Calculated properties

Q: What does hybrid DFT (HSE06) give for LiScS$_2$ (R-3m, No. 166)?
A: The calculated bandgap energy is 2.5 eV.

Q: What does G₀W₀@r2SCAN give for KI5O12 (C2) (start: r²SCAN)?
A: The smallest direct quasiparticle gap from G0W0 on top of r2SCAN is 4.67 eV and the energy of the minimum direct gap above E$_g$ in r²SCAN-based G₀W₀ is 0.02 eV.

Task: estimate the r2SCAN, of the electrons alone, at long wavelengths result for SmBiV$_2$O$_8$ (I-4m2, No. 119).
Answer: n 2.152 and birefringence δ 0.264

Task: estimate the r2SCAN with independent particles and HSE06's gap, at long wavelengths result for Sb$_4$O$_5$Br$_2$ (P2$_1$/c, No. 14).
Answer: long-wavelength birefringence in the independent-particle approximation 0.110 and n(0) (IPA) 2.20

Task: estimate the r2SCAN+rVV10 result for Na$_2$CdTe$_2$ (Ibam, No. 72).
Answer: E$_f$ -0.9 eV atom⁻¹

Task: estimate the DFT (LDA) result for lead hafnate (Amm2, No. 38).
Answer: magnetic moment per atom 0.0 μB/atom

Task: estimate the DFT (r2SCAN) result for LiCuHgS$_2$ (P3m1, No. 156).
Answer: mass density 6.10 g cm⁻³, decomposition energy (negative if stable) 48 meV atom⁻¹ and Fermi-level density of states 0.02 per eV per atom

Q: What does DFT (r2SCAN) give for YNiPO (P4/nmm)?
A: The V/N is 15 Å³/atom.

Task: estimate the DFT (r2SCAN) result for NaLaPd$_4$ (F-43m, No. 216).
Answer: V/N 19 Å³/atom

Q: What does DFT (PBEsol) give for LaTcB (P4/nmm, No. 129)?
A: The mass density is 8.12 g cm⁻³ and the Fermi-level density of states is 0.60 per eV per atom.

Task: estimate the r2SCAN+rVV10 result for CsRbH$_2$Br$_4$ (C2/m, No. 12).
Answer: mass density 3.20 g cm⁻³, decomposition energy (negative if stable) 31 meV atom⁻¹ and cohesive energy (E$_{coh}$) 2.67 eV atom⁻¹

Task: estimate the r2SCAN+rVV10 result for Li$_4$UO$_5$ (I4/m, No. 87).
Answer: static relative permittivity 16

Q: What does DD-r2SCANH with spin-orbit coupling give for AlOI (Pmmn)?
A: The calculated bandgap energy is 4.0 eV.

Task: estimate the r2SCAN+rVV10 result for K2SnO2 (P212121).
Answer: mass density 3.59 g cm⁻³, decomposition energy (negative if stable) -11 meV atom⁻¹ and cohesive energy (E$_{coh}$) 3.80 eV atom⁻¹

In the lab, AgSbO3 (Fd-3m) shows a band gap of 2.3 eV (powder, spectroscopic ellipsometry).
Task: estimate the hybrid DFT (HSE06) result for defect pyrochlore silver antimonate.
Answer: calculated lowest direct bandgap 2.12 eV

Q: What does r2SCAN+rVV10 give for PbBI$_5$ (P4/n, No. 85)?
A: The E$_f$ is -0.3 eV atom⁻¹.

As measured, SrAg2GeS4 (I-42m) has a band gap of 1.73 eV (tetragonal Ag2BaGeS4 type, powder, diffuse reflectance).
Task: estimate the DFT (r2SCAN) result for SrAg$_2$GeS$_4$ (I-42m, No. 121).
Answer: calculated bandgap energy 0.7 eV

Q: What does DFT (r2SCAN) give for VReO$_6$ (P1, No. 1)?
A: The high-frequency dielectric constant is 5.79, the lowest optic-mode frequency ω$_{opt}$,min is 165 cm⁻¹, the highest Γ-point phonon frequency including LO–TO splitting is 1040 cm⁻¹, the maximum refractive index n over all polarization directions is 2.68 and the largest principal value of Z*(V) is 8.78 e.

Q: What does PBEsol, quasi-harmonic to first order give for Pa$_3$P$_4$ (I-43d, No. 220)?
A: The DFT-PBEsol average linear TEC in the range 300–1000 K is 8.2 10⁻⁶/K, the average linear thermal expansion coefficient at room temperature (PBEsol) is 7.3 10⁻⁶/K, the average Grüneisen parameter at room temperature (PBEsol) is 1.53 and the PBEsol thermal pressure coefficient at room temperature is 3.06 MPa/K.

Task: estimate the DFT (r2SCAN) result for Ag3YCl6 (R-3).
Answer: static relative permittivity 9

Q: What does DFT (r2SCAN) give for Be$_2$PH$_2$Cl$_3$ (C2, No. 5)?
A: The E$_f$ is -1.0 eV atom⁻¹.

Task: estimate the r2SCAN+rVV10 result for GaCr$_3$O$_4$(OH)$_4$ (R3m, No. 160).
Answer: magnetic moment per atom 0.0 μB/atom

Task: estimate the DFT (r2SCAN) result for Na2Be2O3 (C2/m).
Answer: V/N 10 Å³/atom

Task: estimate the the Bethe-Salpeter equation (on r2SCAN's bands) result for PbFCl-type calcium hydride chloride (P4/nmm, No. 129).
Answer: total oscillator strength f$_{tot}$ of the first bright exciton 0.96 per nm³, ΔE$_{ST}$ 399.2 meV, lowest singlet exciton binding energy from the Bethe–Salpeter equation 0.533 eV and energy of the first bright exciton relative to the lowest singlet exciton 0.000 meV

Q: What does DFT (r2SCAN) give for CeTiO$_4$ (P2$_1$/c, No. 14)?
A: The modulus of elasticity in shear is 59 GPa and the Young's modulus of elasticity is 158 GPa.

Task: estimate the r2SCAN+rVV10 result for RaBe2Cl6 (P-1).
Answer: magnetic moment per atom 0.0 μB/atom

Q: What does perturbation theory for the dielectric response (r2SCAN) give for MgSe2 (Pnnm)?
A: The high-frequency relative permittivity used in polaron modelling is 6.37.

Task: estimate the DFT (r2SCAN) result for Ag$_5$PS$_4$Cl$_2$ (Amm2, No. 38).
Answer: magnetic moment per atom 0.0 μB/atom

Q: What does Boltzmann equation in r2SCAN, with Ho's mass set to 45 give for Sr2HoSbO6 (P21/c) (temperature: 300, mass of: Ho, mass: 45.0)?
A: The orientation-averaged phonon thermal conductivity at room temperature from the Boltzmann transport equation using r²SCAN and a modified mass for one element is 3.48 W/m-K, the maximum directional κ$_L$ at room temperature from the r2SCAN phonon Boltzmann transport equation with one element's mass modified is 3.73 W/m-K, the smallest principal component of the lattice thermal conductivity tensor at room temperature from the Boltzmann transport equation with r²SCAN and a modified mass for one element is 3.29 W/m-K, the κ$_{lat}$ anisotropy ratio (max/min) at room temperature from the r2SCAN phonon BTE with mass substitution on a single element is 1.13, the direction-averaged κ$_L$ at room temperature without isotope scattering (r2SCAN phonon BTE, modified atomic mass for one element) is 3.49 W/m-K and the mean phonon Γ/ω at room temperature (r2SCAN BTE, atomic mass of one species altered) is 2.5 %.

Task: estimate the PBE, of the electrons alone result for LaSBr (P4/nmm).
Answer: n 2.366 and birefringence δ 0.110

Task: estimate the DFT (r2SCAN) result for yttrium metaborate (P1, No. 1).
Answer: mass density 3.15 g cm⁻³ and cohesive energy (E$_{coh}$) 6.91 eV atom⁻¹

As measured, TlF (Pma2) has a volume of 20.52 Å³/atom (diffraction).
Q: What does r2SCAN+rVV10 give for TlF (P-43m)?
A: The V/N is 21 Å³/atom.